crystal; space group; functional; remark; result; experiment
C2CoLu; #38; optB86b-vdW; -; cell volume per atom 11.3 Å³/atom; -
karrooite (MgO5Ti2); #63; DFT (PBEsol); -; "C33 257 GPa; C44 78.8 GPa; C66 51.1 GPa"; -
cubic O3SrTi; -; optB86b-vdW; -; "G (polycrystalline average) 117 GPa; isotropic Young's modulus 288 GPa; isotropic transverse contraction ratio 0.235; C11 340 GPa; C12 102 GPa; C13 102 GPa"; shear modulus 116.78 GPa (perovskite, cubic, 298 K, Hill average of single-crystal constants, ultrasonic pulse), Young's modulus 285 GPa, Poisson's ratio 0.232 (bulk), C11 315.6 GPa (cubic, single crystal, 298 K), C12 100.64 GPa (cubic, single crystal, 298 K)
NaOsO3; Pnma; PBE0; -; calculated VBM–CBM gap 2.49 eV; band gap 0.1 eV (extrapolated to 0 K, by optical conductivity)
delafossite CuFeO2; #166; r²SCAN+rVV10; the highest polar mode's; zone-center TO phonon frequency 624 cm^-1; -
spessartine garnet Al2Mn3O12Si3; -; rVV10; -; calculated VBM–CBM gap 2.30 eV; -
Ba2GdInSe5; #36; rVV10; -; ΔHf -1.66 eV per atom; -
Heusler Co2MnSi; Fm-3m; r²SCAN+D3; -; ΔHf -0.53 eV per atom; formation enthalpy -169 kJ/mol (at 298 K, by direct synthesis calorimetry)
Bi12O20Si; #197; r²SCANh; -; ΔHf -1.43 eV per atom; -
alpha-GeSe; Pnma; HSE06+D3; D3 may have made this false; calculated VBM–CBM gap 1.38 eV; band gap 1.16 eV (orthorhombic)
EuIrGe3; I4mm; r²SCAN+D3; in its own antiferromagnetic order; magnetic moment 0.00 μB per atom; saturation moment per atom 1.4 μB (single crystal, in a saturating field, high-field magnetization)
GeIn2Li2S6; #9; DFT (PBE); -; cell volume per atom 23.6 Å³/atom; volume 22.29 Å³/atom (296 K, diffraction)